[PW91] TaSbO5 in I4mm (remark: doubtful): hole mass (harmonic mean over directions) = 1.537 m_e
[PET-OMat-S (machine-learned potential)] Ga2In5P4As3 in R3m: lowest optical phonon at the zone centre (negative if imaginary) = 27.81 cm⁻¹
[DFT (PBEsol)] rock-salt ScN in Fm-3m: volume = 11 Å³/atom [observed: volume 11.39 Å³/atom (diffraction)]
[LAK] HgCdSSe in P3m1, under 4 GPa pressure: calculated band gap = 0.5 eV
[PET-OMat-S (machine-learned potential)] Al4Ni2W3 in C222, under 5 GPa pressure: volume = 14 Å³/atom
[DFT (PBEsol)] CdMg2O3 in Immm, +3% (001) biaxial strain: volume = 11 Å³/atom
[r2SCAN+rVV10] AuNaC2N2 in R-3, under 5 GPa pressure (remark: doubtful): hole mass (harmonic mean over directions) = 0.160 m_e
[PBEsol0] FeLiS2O8 in C2/m, under 6 GPa pressure: largest spin moment on one atom = 4.270 μB [observed: FeLiS2O8 (P21/c) at ambient pressure: ordered moment 4.33 μB (for Fe, 1.85 K, neutron powder diffraction)]
[DFT (PBEsol)] Zn2SSe in P-4m2: formation energy = -0.7 eV/atom
[DFT (PBEsol)] MoW2O9 in Cmmm, -1% (001) biaxial strain (remark: doubtful: the gap is so narrow that the bands may be inverted): electron effective mass = 0.22 m_e
[DFT (PBEsol)] hcp Tc in P63/mmc, ε_[1-100] = +2.4%, uniaxial (remark: without LO-TO splitting): highest zone-center phonon = 143 cm-1
[DFT (PBE)] Al8FeCa3Ba2 in R3m: formation energy = -0.2 eV/atom